{"compound": "half-Heusler NiZrGe", "method": "PBE", "theoretical smallest direct gap [eV]": 1.033}
{"compound": "diamond (C)", "system": "+2% biaxial strain in the (001) plane", "method": "GFN1-xTB (tight binding)", "theoretical smallest direct gap [eV]": 5.302, "experimental value": "unstrained C (diamond, Fd-3m): smallest direct gap 7.3 eV"}
{"compound": "rhombohedral ordered Sn0.25Si0.75", "space_group": "R3m, rhombohedral", "method": "HSE06@PBE", "theoretical smallest direct gap [eV]": 0.905}
{"compound": "cubic vanadium iron antimonide (VFeSb)", "space_group": "F-43m, cubic", "system": "at 2 GPa", "method": "HSE06", "theoretical smallest direct gap [eV]": 2.137}
{"compound": "rock-salt NaH", "method": "HSE06@PBE", "theoretical smallest direct gap [eV]": 5.805}
{"compound": "T2-Al2MgC2", "space_group": "P-3m1, trigonal", "system": "-1% uniaxial strain along [11-20]", "method": "PBEsol", "theoretical smallest direct gap [eV]": 2.873}
{"compound": "antifluorite Li2Se", "system": "+0.5% biaxial strain in the (001) plane", "method": "GW (G₀W₀@PBEsol)", "theoretical smallest direct gap [eV]": 4.980}
{"compound": "MgZnSSe", "space_group": "P3m1", "system": "-1.5% biaxial strain in the (0001) plane", "method": "LDA", "theoretical smallest direct gap [eV]": 1.638}
{"compound": "KF", "space_group": "Fm-3m", "method": "WC", "theoretical smallest direct gap [eV]": 6.261, "experimental value": "band gap 11.0 eV (NaCl structure, approximate value)"}
{"compound": "rhombohedral copper scandium oxide (CuScO2)", "space_group": "R-3m, rhombohedral", "system": "on the lattice of CuInO2", "method": "LDA", "theoretical smallest direct gap [eV]": 2.244, "experimental value": "unstrained CuScO2 (3-layer polytype, R-3m): optical gap 3.88 eV (powder, UV-vis absorption spectra)"}
{"compound": "3C-SiC", "space_group": "F-43m", "method": "HSEsol", "theoretical smallest direct gap [eV]": 5.706, "experimental value": "smallest direct gap 6.0 eV (cubic, 300 K)"}
{"compound": "rhombohedral ordered In0.5Ga0.5N", "space_group": "R-3m, rhombohedral", "system": "+2% uniaxial strain along [0001]", "method": "optB88-vdW", "theoretical smallest direct gap [eV]": 0.442, "experimental value": "In0.5Ga0.5N (alloy, wurtzite, P63mc): band gap 1.75 eV (film, 295 K, optical absorption)"}
{"compound": "lonsdaleite Si", "system": "+1.5% uniaxial strain along [11-20], other dimensions held", "method": "r2SCAN", "theoretical smallest direct gap [eV]": 1.184, "experimental value": "unstrained Si (Fd-3m): smallest direct gap 3.4 eV (300 K)"}
{"compound": "cubic aluminum antimonide (AlSb)", "space_group": "F-43m, cubic", "system": "at 4 GPa", "method": "HSE06", "theoretical smallest direct gap [eV]": 2.835, "experimental value": "AlSb (F-43m) at ambient pressure: smallest direct gap 2.2 eV (Gamma-point gap)"}
{"compound": "ZrSiC2", "space_group": "P3m1", "method": "PBE0", "theoretical smallest direct gap [eV]": 2.173}
{"compound": "antifluorite Li2Te", "method": "revPBE", "theoretical smallest direct gap [eV]": 3.129}
{"compound": "trigonal gallium aluminum antimonide (Ga2AlSb3)", "space_group": "P3m1, trigonal", "method": "GW (G₀W₀@PBE)", "theoretical smallest direct gap [eV]": 0.854}
{"compound": "zinc-blende BP", "system": "at 12 GPa", "method": "GW (G₀W₀@PBE)", "theoretical smallest direct gap [eV]": 4.365, "experimental value": "BP (F-43m): smallest direct gap 4.25 eV (film, photo- and electroreflectance)"}
{"compound": "zinc-blende ZnTe", "system": "-1.2% biaxial strain in the (001) plane", "method": "LAK", "theoretical smallest direct gap [eV]": 1.805, "experimental value": "unstrained ZnTe (zinc blende, F-43m): band gap 2.25 eV"}
{"compound": "wurtzite ZnO", "system": "at 8 GPa", "method": "PBE", "theoretical smallest direct gap [eV]": 0.800, "experimental value": "ZnO (P63mc) at ambient pressure: band gap 3.4 eV (298 K)"}
{"compound": "marcasite FeS2", "space_group": "Pnnm, orthorhombic", "method": "PBEsol", "theoretical smallest direct gap [eV]": 1.176}
{"compound": "wurtzite MgS", "method": "revPBE", "theoretical smallest direct gap [eV]": 3.511}
{"compound": "wurtzite GaN", "system": "at 3 GPa", "method": "HSE06@PBE", "theoretical smallest direct gap [eV]": 3.323, "experimental value": "GaN (2H, P63mc) at ambient pressure: band gap 3.4 eV"}
{"compound": "orthorhombic BN", "space_group": "Fmm2, orthorhombic", "system": "at 2 GPa", "method": "GW (G₀W₀@PBE)", "theoretical smallest direct gap [eV]": 6.140, "experimental value": "BN (hexagonal (layered), P63/mmc): smallest direct gap 6.42 eV (film, 300 K, photocurrent excitation spectroscopy)"}
{"compound": "NaCl-type LiBr", "method": "r2SCAN", "theoretical smallest direct gap [eV]": 5.840, "experimental value": "band gap 7.95 eV (NaCl structure)"}
{"compound": "trigonal Al3PAs2", "space_group": "P3m1, trigonal", "method": "PBEsol", "theoretical smallest direct gap [eV]": 2.090}
{"compound": "RbLaO2", "space_group": "R-3m", "system": "on the lattice of KLaO2", "method": "LDA", "theoretical smallest direct gap [eV]": 3.004}
{"compound": "tetragonal Al2BAs3", "space_group": "I-4m2, tetragonal", "method": "revPBE", "theoretical smallest direct gap [eV]": 0.906}
{"compound": "ε-FeSi", "space_group": "P213", "system": "at 8 GPa", "method": "PBEsol", "remark": "doubtful: the gap is so narrow that the bands may be crossed or inverted", "theoretical smallest direct gap [eV]": 0.150, "experimental value": "FeSi (cubic FeSi (B20), P213) at ambient pressure: smallest direct gap 0.07 eV (single crystal, 7 K, spectroscopic ellipsometry)"}
{"compound": "CsAu", "space_group": "Pm-3m", "system": "+2.4% biaxial strain in the (110) plane", "method": "GW (G₀W₀@PBE)", "theoretical smallest direct gap [eV]": 2.462}
{"compound": "rhombohedral rubidium yttrium sulfide (RbYS2)", "space_group": "R-3m, rhombohedral", "method": "PBE", "theoretical smallest direct gap [eV]": 2.938}
{"compound": "rock-salt BaS", "system": "at 3 GPa", "method": "GW (G₀W₀@PBE)", "theoretical smallest direct gap [eV]": 3.341, "experimental value": "BaS (NaCl type, Fm-3m) at ambient pressure: smallest direct gap 3.94 eV (single crystal, 2 K, direct gap at X point)"}